DFT (LDA) gives AlAgP₂Se₅S (P1) an electron effective mass m* of 0.20 m_e. DFT-PBEsol predicts that Zr₂Lu₂Se₇ (Fd3̄m) has an incompressibility of 70 GPa. DFT-PBEsol gives Co₂NbTaSi₂ (P4̄m2) (remark: doubtful) a mean high-frequency relative permittivity of 20.97 and an isotropically averaged refractive index n(λ → ∞) of 4.580. DFT-PBEsol gives Sc2TiIn3 (P4/mmm) (remark: doubtful: two programs disagree under PBEsol) a density of electronic states g(E) within roughly 0.4 eV on either side of the Fermi level of 0.806 states/eV per atom and a maximum local spin moment of 0.362 Bohr magnetons. OFR2 gives Sr₂Ca₂Mg₂P₂BiSb (Cm) a hole conductivity effective mass (directional harmonic mean) of 0.417 m_e. HSE12 predicts that Ti2NP (R3m) has a theoretical band gap of 0.00 eV. HLE16 predicts that high-pressure delta-vanadia (+4.5% biaxial strain in the (010) plane) has a theoretical Eg (direct) of 1.433 eV. In experiments on unstrained V2O5 (Pmmn), the smallest direct gap is 2.3 eV (powder, diffuse reflectance). DFT-r2SCAN gives Co₂RuNb (P4/mmm) (+4.5% shear strain between [001] and [110]) a density of electronic states g(E) within roughly 0.2 eV on either side of the Fermi level of 0.911 states/eV per atom, a Fermi velocity averaged over the Fermi surface of 3.532 10⁵ m/s, an elastic strain energy of 14.11 meV atom⁻¹ and a τ_shear of 7.992 GPa. rVV10 gives Mo₂HfWS₈ (P6̄m2) (remark: without LO-TO splitting) a highest phonon wavenumber at q = 0 (without LO–TO splitting) of 427 1/cm. DFT-PBEsol gives In₅N₃P₂ (R3̄m) an elastic stiffness constant C33 of 203.7 GPa, an elastic stiffness constant C44 of 63.77 GPa, an isotropic Poisson ratio (VRH) of 0.320, a longitudinal sound velocity vl (polycrystalline) of 5.112 km/s, a polycrystalline shear wave velocity of 2.628 km/s and a Debye temperature ΘD from the average sound velocity of 351.3 K. revTPSS gives inverse Heusler GaFeMn₂ (F4̄3m) (-1% biaxial strain in the (001) plane) a net magnetic moment μ of 1.71 μB/atom. Experiment gives unstrained GaFeMn2 (tetragonal Heusler (D0_22-type), I4/mmm) a saturation moment per atom of 0.1775 μB (5 K, magnetometry). DFT-HSE06 predicts that Zn₃CdO₄ (P4̄m2) (+0.5% uniaxial strain along [001]) has a mean strain normal to the load axis of -0.214 %. DFT-PBEsol predicts that HfZrW2Ge2 (I4mm) has a formation energy from the elements of -0.49 eV/atom. r2SCAN+D3(BJ)-ATM gives YFI2 (P63/mmc) (+3% biaxial strain in the (11-20) plane) an elastic strain energy of 6.933 meV atom⁻¹ and a mean biaxial stress (tension positive) of 1.173 GPa. DFT-PBEsol gives Zn₃MgS₃Te (Pmn2₁) an incompressibility of 64 GPa. DFT-r2SCAN predicts that CdPbSe₂ (Pmc2₁) (remark: without LO-TO splitting) has a highest phonon wavenumber at q = 0 (without LO–TO splitting) of 190 1/cm. PET-OMat-S (machine-learned potential) gives Fe₂Pt₅Co (I4/mmm) (remark: without LO-TO splitting) a highest phonon wavenumber at q = 0 (without LO–TO splitting) of 219 1/cm. B3PW91 predicts that Ag2CdGeSeTe3 (Cm) has a theoretical Eg (direct) of 0.835 eV. Stillinger-Weber (force field) predicts that CdHg₄Se₂Te₃ (Imm2) has an incompressibility of 46 GPa. PET-OMAD-S (machine-learned potential) gives InRbS₂ (I4/mcm) (remark: without LO-TO splitting) a highest phonon wavenumber at q = 0 (without LO–TO splitting) of 332 1/cm. MACE-MPA-0 (machine-learned potential) gives ZnIr₂Ge (Fm3̄m) (remark: without LO-TO splitting) a highest phonon wavenumber at q = 0 (without LO–TO splitting) of 202 1/cm. DFT-HSE06 predicts that IrLa₂Te (R3̄m) has a theoretical band gap of 0.00 eV. PET-MAD-S 1.6 (machine-learned potential) gives Th3P4-type trihafnium tetranitride a lowest zone-center optical phonon frequency (negative if imaginary) of 85.42 1/cm. DFT-r2SCAN predicts that CuSr₂O₂Cl (R3̄m) (remark: doubtful) has a hole conductivity effective mass (directional harmonic mean) of 9.197 m_e. DFT (LDA) gives Zn₃HgS₄ (Cm) (at 0.5 GPa) a theoretical band gap of 1.33 eV. vdW-DF3-opt1 gives GePb₂Te₃ (P3̄m1) (at 6 GPa) (remark: without LO-TO splitting) a highest phonon wavenumber at q = 0 (without LO–TO splitting) of 154 1/cm. M06-2X predicts that AlGaInP₃ (P3m1) has a theoretical band gap of 4.16 eV. DFT (LDA) predicts that Zn₂Pd₂Ca (I4/mmm) has a density of electronic states g(E) within roughly 0.2 eV on either side of the Fermi level of 0.354 states/eV per atom. DFT-PBEsol gives Al₂MgSe₃S (Cm) a formation energy from the elements of -0.99 eV/atom. WC predicts that NiCoAs (P4/nmm) has a theoretical band gap of 0.00 eV. DFT-r2SCAN predicts that Nb₂FePb₃O₉ (P3̄m1) (on the lattice of Ba3FeNb2O9) has a density of electronic states g(E) within roughly 0.4 eV on either side of the Fermi level of 0.150 states/eV per atom, an electron spin polarization in an energy window around EF of -84.60 % and a maximum local spin moment of 3.693 Bohr magnetons. EV93 gives CuLaO₂ (P6₃/mmc) an electron effective mass m* of 1.02 m_e.